CdI2-type GeI2 (space group P-3m1, no. 164); PBE0@PBE; theoretical direct band gap: 3.290 eV [experiment: band gap 2.59 eV (optical measurement)]
α-GeSe (space group Pnma, no. 62), ultrathin sheet, layer count 2; HSE06@PBE; theoretical direct band gap: 1.411 eV [experiment: GeSe (Pnma): smallest direct gap 1.52 eV (nanostructure, 4 layers, diffuse reflectance)]
AlB2P2As (space group P3m1); PBE+D3(BJ); theoretical direct band gap: 1.399 eV
Li2O (space group Fm-3m), (110) surface, 4.9 Å film; HSE06@PBE; theoretical direct band gap: 4.598 eV